DFT results

VCrRbCl6 (P312, #149) by LDA => total magnetic moment per atom 0.7 μB per atom
Co4Pt4Ni (I4/mmm), (100) surface, 7.9 Å film by vdW-DF-C09 => total magnetic moment per atom 1.1 μB per atom
Heusler GaMnCo2 (Fm-3m, #225) by vdW-DF-cx => total magnetic moment per atom 1.0 μB per atom; vs experimental value: saturation moment per atom = 1.012 μB (L21 full Heusler (Cu2MnAl type), magnetometry)
Fe3Ge (110) (Fm-3m, #225), d_slab = 4.0 Å by HSE06 => total magnetic moment per atom 2.3 μB per atom
NiCo2Rh (11-20) (P3m1, #156), d_slab = 5.1 Å by r2SCAN => total magnetic moment per atom 1.4 μB per atom
Ni2MnMgN (P4/mmm, #123) by r2SCAN => total magnetic moment per atom 0.7 μB per atom
Ni6Fe (10-11) (R-3, #148), d_slab = 4.1 Å by HISS => total magnetic moment per atom 1.3 μB per atom
CoCaF4 (001) (I41/a, #88), d_slab = 10.9 Å by PBEsol => total magnetic moment per atom 0.5 μB per atom
Ir8Rh, (100) film, about 8 Å thick ({110} on the underlying cubic axes), with Co for the outermost Ir by r2SCAN => total magnetic moment per atom 0.9 μB per atom
Co2PtFe2Mn (P2/m, #10) by rMS-RPBEl => total magnetic moment per atom 2.3 μB per atom
MnCuCs2I6 (I4/mmm, #139) by HSE06 => total magnetic moment per atom 0.4 μB per atom
La2FeGaC (P4/mmm) by HSE06 => total magnetic moment per atom 0.5 μB per atom
Al6CoRu4Fe (Amm2, #38) by HSE06 (remark: not the ground state) => total magnetic moment per atom 0.3 μB per atom
Ag3Ti2 (I4/mmm, #139) by r²SCAN+D3(BJ)-ATM => total magnetic moment per atom 0.4 μB per atom
VPt3S3Se5 (Cm) by HSE06+D3(BJ) => total magnetic moment per atom 0.1 μB per atom
CoNb (10-10) (P63/mmc, #194), d_slab = 4.3 Å by PBEsol => total magnetic moment per atom 0.5 μB per atom
Ag2MnSnBr6 (R-3) by PBEsol => total magnetic moment per atom 0.5 μB per atom
CuRb2Cl2Br2 (Cmce, #64) by LDA => total magnetic moment per atom 0.1 μB per atom
Mn3Ca2O8 (C2/m, #12) by r2SCAN (remark: not the ground state) => total magnetic moment per atom 0.7 μB per atom
Al5Ni2Co2Rh (101) (P4/mmm, #123), d_slab = 5.6 Å by PBEsol+SOC => total magnetic moment per atom 0.1 μB per atom
ScHfCoZn (P4mm), (110) surface, 6.7 Å film by PBEsol => total magnetic moment per atom 0.0 μB per atom
Ni7Pt5 (001) (C2/m, #12), d_slab = 11.0 Å by r2SCAN => total magnetic moment per atom 0.7 μB per atom
Fe2Co2Ge, (0001) film, about 12 Å thick (on the ordered crystal's own axes), with Ru for the outermost Fe by GAM => total magnetic moment per atom 1.7 μB per atom
Al8Cr (001) (I4/mmm, #139), d_slab = 3.9 Å by r²SCAN+SOC => total magnetic moment per atom 0.5 μB per atom